calcite-type FeBO3 (R-3c): theory against experiment

Longitudinal speed of sound. Calculations give 8.89 km/s with r2SCAN+U. In the lab it is 9.385 km/s (trigonal, 298 K, Hill average from measured single-crystal stiffnesses, Brillouin scattering).

Transverse speed of sound. Calculations give 4.95 km/s with r2SCAN+U. Experiment gives 5.186 km/s (trigonal, 298 K, Hill average from measured single-crystal stiffnesses, Brillouin scattering).

Bulk modulus. Calculations give 201 GPa with r2SCAN+U+rVV10, 198 GPa with HSE06, 196 GPa with r2SCAN+U, 199 GPa with r2SCAN+rVV10 and 193 GPa with r2SCAN. Measurements give 200.1 GPa (rhombohedral calcite-type, low-pressure high-spin, single crystal, 298 K, single-crystal XRD), 188 GPa (synchrotron powder XRD in a diamond anvil cell at room temperature) and 223.5 GPa (trigonal, 298 K, adiabatic, Hill average from measured single-crystal stiffnesses, Brillouin scattering).

Néel temperature. Calculations give 301 K with r2SCAN+U fit to orders, Monte Carlo and 304 K with r2SCAN+U. Measurements give 75.8 °C, or 348.9 K (single crystal, 57Fe-enriched), 348 K and 348.35 K (single crystal).

Debye temperature. Calculations give 789 K with r2SCAN+U. In the lab it is 830.2 K (single crystal, 298 K, from elastic constants, Hill average from single-crystal elastic constants, Brillouin scattering).

Lattice constant c. Calculations give 14.69 Å with B3LYP, 14.67 Å with LAK, 14.73 Å with BEEF-vdW, 14.83 Å with revPBE, 14.48 Å with r2SCAN, 13.36 Å with LDA, 14.53 Å with PBE0, 14.4 Å with AM05, 14.35 Å with PBEsol, 14.53 Å with HSE06, 14.65 Å with PBE, 14.71 Å with PBE+U, 14.85 Å with BLYP and 14.61 Å with rVV10. Measurements give 14.488 Å (calcite type, 298 K, X-ray powder diffraction), 14.493 Å (diffraction) and 14.496 Å (calcite structure).